Computed values

- WTiN [Pmn21]: BLYP density of states within about 0.2 eV of the Fermi level 0.540 states/eV per atom
- hcp Cd [P63/mmc], +1.5% shear strain between [0001] and [11-20]: DFT (PBEsol) mean distance to the nearest neighbour 2.967 Å, shortest distance from Cd to its first shell of neighbours 2.967 Å, longest distance from Cd to its first shell of neighbours 3.251 Å
- cubic cadmium selenide [F-43m, cubic], [001] axis strained by -2.4%, remaining dimensions unchanged: DFT (PBEsol) electron effective mass 0.05 m_e [experiment: CdSe (F-43m): electron mass = 0.119 m_e (film, doped, 10.5 nm, 4.2 K, cyclotron resonance)]
- ZrTa<sub>2</sub>C<sub>3</sub> [I4/mmm, tetragonal]: rSCAN density of states within about 0.2 eV of the Fermi level 0.286 states/eV per atom
- ordered Mg<sub>0.5</sub>Zn<sub>0.5</sub>O [R-3m, rhombohedral], under biaxial strain of +3% in the (0001) plane: DFT (PBEsol) bulk modulus 144 GPa
- ZnO [F-43m], at 8 GPa: Tersoff (force field) volume 11.2 Å³/atom [experiment: ZnO (P63mc) at ambient pressure: volume = 11.90 Å³/atom (298 K, diffraction)]
- scheelite-type NaO<sub>4</sub>I: PET-OMAD-S (machine-learned potential) (remark: without LO-TO splitting) highest zone-center phonon 790 cm-1 [experiment: highest zone-centre phonon = 847.3 cm⁻¹ (powder, 293 K, Raman)]
- Sc<sub>2</sub>SN [P4/mmm, tetragonal]: DFT (PBEsol) (remark: doubtful: the cell and its end members may not have kept one structure) energy of mixing from ScS and ScN in the Fm-3m structure 297.5 meV/atom
- fluorite-type purple plague, at 2.5 gigapascals: DFT (PBEsol) resistivity at 300 K 5.6 μΩ cm [experiment: AuAl2 (Fm-3m) at ambient pressure: resistivity = 8 μΩ cm (295 K, quoted from Jan et al.)]
- MgZnSe2 [P3m1]: LDA+SOC hole mass (harmonic mean over directions) 0.315 m_e
- Cs<sub>2</sub>GeCl<sub>6</sub> (cesium hexachlorogermanate) [Fm-3m, cubic]: DFT (PBEsol) shear modulus (Hill average) 6.26 GPa, Young's modulus (Hill average) 15.93 GPa, elastic constant C11 17.99 GPa, elastic constant C12 8.46 GPa, elastic constant C44 7.52 GPa
- InN (indium nitride) [F-43m, cubic]: DFT (PBE) Vickers hardness (empirical estimate) 7.853 GPa, longitudinal speed of sound in a polycrystal 5.357 km/s, transverse speed of sound in a polycrystal 2.799 km/s, elastic Debye temperature 369.1 K [experiment: InN (P63mc): Vickers hardness = 11.2 GPa; InN (wurtzite, P63mc): Debye temperature = 660 K (calorimetric, calorimetry)]